First-principles data

We ran SevenNet-0 (machine-learned potential) on Ga2Al3As5 in R3m, No. 160 and found that its shear modulus (Hill average) is 31.05 GPa, its Young's modulus (Hill average) is 80.23 GPa, its elastic constant C11 is 110.5 GPa, its elastic constant C12 is 44.10 GPa, its elastic constant C13 is 38.68 GPa and its elastic constant C33 is 114.9 GPa.

When B1 lead sulfide (input structure in space group R3m) is calculated with PBE, the shear modulus (Hill average) is 29.20 GPa, the Young's modulus (Hill average) is 73.61 GPa, the elastic constant C11 is 125.3 GPa, the elastic constant C12 is 14.10 GPa, the elastic constant C44 is 18.40 GPa and the energy relative to the rocksalt structure is 0.00 meV/atom. In experiments on it, the shear modulus is 34.3 GPa (isotropic-solid value), the Young's modulus is 71.5 GPa (galena), the C11 is 126.1 GPa (rock salt, 300 K), the C12 is 29.8 GPa (galena, single crystal, 298 K) and the C44 is 23 GPa (300 K).

When CoNi3GeSi in P3m1, No. 156 is calculated with PET-OMat-S (machine-learned potential), the shear modulus (Hill average) is 55.96 GPa, the Young's modulus (Hill average) is 153.3 GPa, the elastic constant C11 is 313.5 GPa, the elastic constant C12 is 212.0 GPa, the elastic constant C13 is 104.9 GPa and the elastic constant C33 is 310.4 GPa.

We ran EAM (force field) on CoNiCu in I4mm, No. 107 and found that its shear modulus (Hill average) is 70.82 GPa, its Young's modulus (Hill average) is 184.7 GPa, its elastic constant C11 is 278.9 GPa, its elastic constant C12 is 64.75 GPa, its elastic constant C13 is 129.8 GPa and its elastic constant C33 is 207.8 GPa.

When TaNb3P4 in C2, No. 5 is calculated with PET-OMAD-S (machine-learned potential), the shear modulus (Hill average) is 96.44 GPa, the Young's modulus (Hill average) is 246.1 GPa, the Poisson's ratio (Hill average) is 0.276, the longitudinal speed of sound in a polycrystal is 6.320 km/s, the transverse speed of sound in a polycrystal is 3.517 km/s and the elastic Debye temperature is 467.3 K.

We ran SevenNet-0 (machine-learned potential) on Li4Ag2ZnGe in R3m and found that its shear modulus (Hill average) is 13.24 GPa, its Young's modulus (Hill average) is 36.17 GPa, its elastic constant C11 is 73.87 GPa, its elastic constant C12 is 36.31 GPa, its elastic constant C13 is 26.99 GPa and its elastic constant C33 is 76.11 GPa.

When Ta3Nb3V2N8 in P3m1 is calculated with MACE-MPA-0 (machine-learned potential), the shear modulus (Hill average) is 123.1 GPa, the Young's modulus (Hill average) is 327.6 GPa, the elastic constant C11 is 554.1 GPa, the elastic constant C12 is 219.3 GPa, the elastic constant C13 is 174.4 GPa and the elastic constant C33 is 652.7 GPa.

When InN (indium nitride) is calculated with GFN1-xTB (tight binding), the shear modulus (Hill average) is 28.58 GPa, the Young's modulus (Hill average) is 76.27 GPa, the elastic constant C11 is 118.8 GPa, the elastic constant C12 is 56.95 GPa, the elastic constant C13 is 52.33 GPa and the elastic constant C33 is 131.0 GPa. Measurements on it find a C12 of 104 GPa (wurtzite, 300 K). Measurements on InN (P63mc) find a C11 of 225 GPa (film, grazing-incidence inelastic x-ray scattering), a C13 of 108 GPa (film, grazing-incidence inelastic x-ray scattering) and a C33 of 265 GPa (film, grazing-incidence inelastic x-ray scattering).

We ran SevenNet-l3i5+D3(BJ) (machine-learned potential) on HfTiF8 in P2, No. 3 and found that its shear modulus (Hill average) is 9.18 GPa, its Young's modulus (Hill average) is 22.84 GPa and its Poisson's ratio (Hill average) is 0.245.

When tetragonal zirconia is calculated with r²SCAN, the shear modulus (Hill average) is 71.07 GPa, the Young's modulus (Hill average) is 189.4 GPa, the elastic constant C11 is 375.2 GPa, the elastic constant C12 is 227.8 GPa and the elastic constant C13 is 62.91 GPa. When ZrO2 (P42/nmc) is measured, the Young's modulus is 200 GPa (tetragonal, ceramic). When ZrO2 (monoclinic, P21/c) is measured, the shear modulus is 96 GPa (polycrystal, 298 K).

We ran r²SCAN on CsCl-type cesium auride and found that its shear modulus (Hill average) is 8.03 GPa, its Young's modulus (Hill average) is 20.23 GPa, its elastic constant C11 is 22.33 GPa, its elastic constant C12 is 9.87 GPa and its elastic constant C44 is 9.51 GPa.

When Hg2Zn4Se3Te3 in P3m1 is calculated with Stillinger-Weber (force field), the shear modulus (Hill average) is 22.12 GPa, the Young's modulus (Hill average) is 59.02 GPa, the elastic constant C11 is 90.61 GPa, the elastic constant C12 is 46.40 GPa, the elastic constant C13 is 41.30 GPa and the elastic constant C33 is 93.99 GPa.

We ran r²SCAN on Cu2AlGaO4 in P-3m1, No. 164 and found that its shear modulus (Hill average) is 76.29 GPa, its Young's modulus (Hill average) is 200.7 GPa, its elastic constant C11 is 286.0 GPa, its elastic constant C12 is 88.24 GPa and its elastic constant C13 is 100.4 GPa.

When InAlAsSb in P3m1, No. 156 is calculated with PW91 (remark: doubtful), the shear modulus (Hill average) is 24.44 GPa, the Young's modulus (Hill average) is 62.92 GPa, the elastic constant C11 is 84.02 GPa, the elastic constant C12 is 37.83 GPa, the elastic constant C13 is 24.11 GPa and the elastic constant C33 is 103.0 GPa.

We ran PET-OMAD-S (machine-learned potential) on ZrPtPd2Ge2 in P2/m and found that its shear modulus (Hill average) is 22.58 GPa and its Young's modulus (Hill average) is 64.42 GPa.

When RhAuPb4 in I422, No. 97 is calculated with PET-OMat-S (machine-learned potential), the shear modulus (Hill average) is 15.52 GPa, the Young's modulus (Hill average) is 42.95 GPa, the elastic constant C11 is 81.51 GPa, the elastic constant C12 is 55.19 GPa, the elastic constant C13 is 46.93 GPa and the elastic constant C33 is 91.12 GPa.